Computed values

With DFT-r2SCAN, we obtain for Rh4InSn6 in I-42m a V/N of 21.1 Å^3/atom.

Calculations on InTe in #166 with r²SCAN+D3(BJ) yield a V/N of 36.1 Å^3/atom. In experiments on InTe (Fm-3m), the volume is 29.22 Å³/atom (diffraction).

Calculations on AgCuPd₄ in #2 with EAM (force field) yield a V/N of 14.6 Å^3/atom.

With DFT-PBEsol, we obtain for HfIr₄TiZn₂ in #119 a V/N of 14.6 Å^3/atom.

Calculations on B₄Mo₃Nb₄W in #8 with PET-MAD-S 1.6 (machine-learned potential) yield a V/N of 12.8 Å^3/atom.

Calculations on Rb2SrSnTe4 in I-42m with DFT-PBEsol yield a V/N of 37.4 Å^3/atom.

Calculations on CrTi₃Zr₂ in #194 with HISS yield a V/N of 18.2 Å^3/atom.

With DFT-PBEsol, we obtain for C₄Ti₂VW in #12 a V/N of 9.7 Å^3/atom.

Calculations on AlGa3As3Sb in Cm with DFT-r2SCAN yield a V/N of 24.3 Å^3/atom.

With DFT-HSE06, we obtain for Al₆As₆BiIn₂Sb in #8 a V/N of 26.0 Å^3/atom.

Calculations on AlPt₄Zn₃ in #69 with SevenNet-0 (machine-learned potential) yield a V/N of 14.8 Å^3/atom.

Calculations on CdHf₄Pt₄Zn₃ in #2 with PET-OMat-S (machine-learned potential) yield a V/N of 17.8 Å^3/atom.

With HISS+SOC, we obtain for full-Heusler Ru₂SiTi a V/N of 12.9 Å^3/atom.

Calculations on Cu3NiTe4 in P-43m with TM yield a V/N of 22.2 Å^3/atom.

Calculations on Fe₃ScTi₂ in #123 with DFT-PBEsol yield a V/N of 13.0 Å^3/atom.

Calculations on PdPt2NiGe2 in P3m1 with DFT-PBEsol yield a V/N of 14.7 Å^3/atom.